Q: What does r2SCAN+rVV10 give for the Mn-Ru compound MnRu [Pm-3m]?
A: The spin polarization P close to the Fermi level is 61.77 % and the maximum spin magnetic moment on a single atom is 3.382 μB.

Task: estimate the DFT (PBE) result for TiTaNbCo9 [Amm2] (-1% uniaxial strain along [100]) (remark: doubtful).
Answer: spin polarization P close to the Fermi level -48.15 %

Q: What does WC give for Mo4AlS8 (molybdenum aluminum sulfide) [F-43m] (at 4.5 GPa) (remark: doubtful: the smearing may have much effect on the result)?
A: The spin polarization P close to the Fermi level is -7.43 % and the maximum spin magnetic moment on a single atom is 0.100 μB.

Task: estimate the r2SCAN meta-GGA result for Ba2VRuO6 (barium vanadium ruthenium oxide) [P4/mmm] (+3.6% shear strain between [100] and [001]) (remark: doubtful).
Answer: spin polarization P close to the Fermi level 2.98 %

Task: estimate the DFT (PBEsol) result for the Ru-Rh compound Ru5Rh3 [Im-3m].
Answer: spin polarization P close to the Fermi level -5.59 % and maximum spin magnetic moment on a single atom 0.489 μB

Q: What does DFT (PBEsol) give for Mg2CrB6 (magnesium chromium boride) [P6/mmm]?
A: The spin polarization P close to the Fermi level is 46.52 % and the maximum spin magnetic moment on a single atom is 1.190 μB.

Q: What does DFT (PBEsol) give for GdCo2Ge2 (gadolinium cobalt germanide) [I4/mmm] (remark: doubtful)?
A: The spin polarization P close to the Fermi level is 7.34 %.

Task: estimate the DFT-LDA result for HfVO4 [Pmc21] (-0.5% uniaxial strain along [001]) (remark: doubtful).
Answer: spin polarization P close to the Fermi level 45.76 %

Task: estimate the DFT (PBEsol) result for the Ir-Rh-Co compound IrRh2Co9 [P-62m].
Answer: spin polarization P close to the Fermi level -28.52 % and maximum spin magnetic moment on a single atom 1.772 μB

Task: estimate the DFT (PBEsol) result for Cu2CdSnO4 (copper cadmium tin oxide) [P-3m1] (+1% biaxial strain in the (10-10) plane).
Answer: spin polarization P close to the Fermi level -35.60 %, maximum spin magnetic moment on a single atom 0.178 μB and mean in-plane stress σ_∥ (positive = tensile) 1.901 GPa

Task: estimate the PW91 result for the Co-Cu-In compound Co2CuIn [P3m1] (on the lattice of Co2CuAl) (remark: doubtful).
Answer: spin polarization P close to the Fermi level -55.54 %

Task: estimate the DFT (PBE) result for Ti2Cr2AlN3 (titanium chromium aluminum nitride) [P6_3mc] (-3% biaxial strain in the (0001) plane) (remark: doubtful: a reported test of magnetic order or of stability may not show what is said of it).
Answer: spin polarization P close to the Fermi level 30.60 % and maximum spin magnetic moment on a single atom 2.257 μB

Task: estimate the DFT (PBE) result for TaVS8 [P422] (on the lattice of TaNbS8).
Answer: spin polarization P close to the Fermi level 13.49 %

Q: What does DFT (PBEsol) give for cubic perovskite barium ruthenium trioxide (on the lattice of BaFeO3)?
A: The spin polarization P close to the Fermi level is 1.75 %.

Task: estimate the revPBE result for Sr2TiRuO6 (strontium titanium ruthenium oxide) [P4/mmm] (remark: doubtful).
Answer: spin polarization P close to the Fermi level 20.54 % and maximum spin magnetic moment on a single atom 0.334 μB

Q: What does DFT (PBE) give for cubic monostrontium ruthenate?
A: The spin polarization P close to the Fermi level is 1.95 % and the maximum spin magnetic moment on a single atom is 0.825 μB.
Experimentally, SrRuO3 (Pnma) has an ordered moment of 1.4 μB (for Ru, neutron powder diffraction).